First-principles data

## Al<sub>2</sub>Cd<sub>2</sub>F<sub>2</sub>GeO<sub>8</sub>Si (C2), -2.4% [010] uniaxial strain, lateral dimensions fixed
GGA-PBEsol results
total energy per atom referenced to zero strain: 6.031 meV per atom
stress along the uniaxial loading direction (positive for tension): -7.493 GPa

## C4H5ClN2O4 (P21/c), at 1.5 GPa
rVV10 results
remark: doubtful
reciprocal of the direction-averaged inverse hole effective mass: 8.327 mₑ

## Ta2In (I4/mmm)
AM05 results
mean atomic volume: 18.7 Å³ per atom

## Cd<sub>7</sub>S<sub>2</sub>Se<sub>2</sub>Te<sub>3</sub> (C2/m)
r2SCAN meta-GGA results
near-Fermi-level density of states (DOS, window half-width ≈ 0.4 eV): 0.180 states/eV per atom

## BrCN (P4/nmm), at 1.5 GPa
r2SCAN+D3(BJ) results
theoretical E<sub>gap</sub>: 5.24 eV

## Au<sub>2</sub>BiNi<sub>6</sub>SbSn<sub>4</sub> (P1)
r2SCAN meta-GGA results
near-Fermi-level density of states (DOS, window half-width ≈ 0.4 eV): 0.476 states/eV per atom

## CGaNbTi (Pm)
r2SCAN meta-GGA results
mean atomic volume: 14.0 Å³ per atom

## fluorite calcium fluoride, +3% biaxial strain parallel to (110)
HSE03 results
theoretical E<sub>gap</sub>: 8.80 eV
observed: unstrained CaF2 (fluorite, Fm-3m): band gap = 12.2 eV (low temperature)

## GaLa<sub>2</sub>Te (Cmcm)
PET-MAD-S 1.6 (machine-learned potential) results
remark: without LO-TO splitting
highest Γ-point phonon frequency: 139 cm-1

## AgCo<sub>4</sub>Ir (P3m1)
optB86b-vdW results
mean atomic volume: 12.5 Å³ per atom

## AgPt (Fd-3m)
r2SCAN meta-GGA results
remark: doubtful
near-Fermi-level density of states (DOS, window half-width ≈ 0.2 eV): 0.464 states/eV per atom

## Fe5Sn2Si (Cmmm), +3% uniaxial strain along [010], other dimensions held
GGA-PBEsol results
remark: not the ground state
average nearest-neighbor distance ⟨d<sub>NN</sub>⟩: 2.491 Å
shortest Sn nearest-neighbour distance: 2.670 Å
longest Sn–X distance (X = first-shell neighbor): 3.147 Å

## AlKO<sub>8</sub>Se<sub>2</sub> (P-3m1), at 8 GPa
r2SCAN meta-GGA results
cell length a: 5.162 Å
c-axis length: 6.573 Å
theoretical density: 3.854 g/cm³
average nearest-neighbor distance ⟨d<sub>NN</sub>⟩: 1.723 Å
⟨d<sub>NN</sub>⟩ (K site, 12-fold coordination): 2.792 Å

## AlCu<sub>2</sub>Ti (P4/mmm), P4/mmm chemical order, 67% hetero-pairs
EAM (force field) results
mean atomic volume: 14.6 Å³ per atom
observed: AlCu2Ti (Fm-3m): volume = 13.66 Å³/atom (diffraction)

## Al<sub>2</sub>CoCu (I4/mmm), +1% uniaxial deformation along [110]
r2SCAN meta-GGA results
avg. transverse strain ε<sub>T</sub>: -0.375 %

## Hf5IrGa2 (I4/mmm)
GGA-PBEsol results
formation energy from the elements: -0.40 eV per atom